[r2SCAN meta-GGA] TiRuO4(010) slab in Cmmm, #65: molecular H2 adsorption energy (DFT, r2SCAN) = -0.14 eV
[r2SCAN meta-GGA] Nb2BS in P63/mmc: net magnetization = 0.0 μB/atom
[r2SCAN meta-GGA] Rb2CrO4 in Pnma, #62: shear elastic modulus = 14 GPa, Young's modulus (Y) = 36 GPa
[r2SCAN meta-GGA] CoCN2(10-10) slab in P63/mmc, #194: VBM depth below vacuum = 5.2 eV
[r2SCAN meta-GGA] Zr10In3Sb3 in Fmm2, #42: compression modulus = 112 GPa
[HSE06 hybrid DFT] chalcopyrite CuBS2: theoretical E_gap = 2.8 eV [observed: optical gap 3.61 eV (at an unstated temperature, by diffuse reflectance, on a powder)]
[r2SCAN meta-GGA] YHfN2 in R-3m, #166, nitrogen interstitial (N_i): binding energy of an extra nitrogen atom to the host lattice = -2.39 eV, lattice volume expansion due to a single nitrogen interstitial = 14.5 Å3, M_tot(host cell + one N atom) − M_tot(host cell) = 0.00 μB
[r2SCAN+rVV10] AgC3ON3 in Pbca: self-trapped hole (STH) level above Ev = 0.44 eV, energy gain upon hole self-trapping = 0.148 eV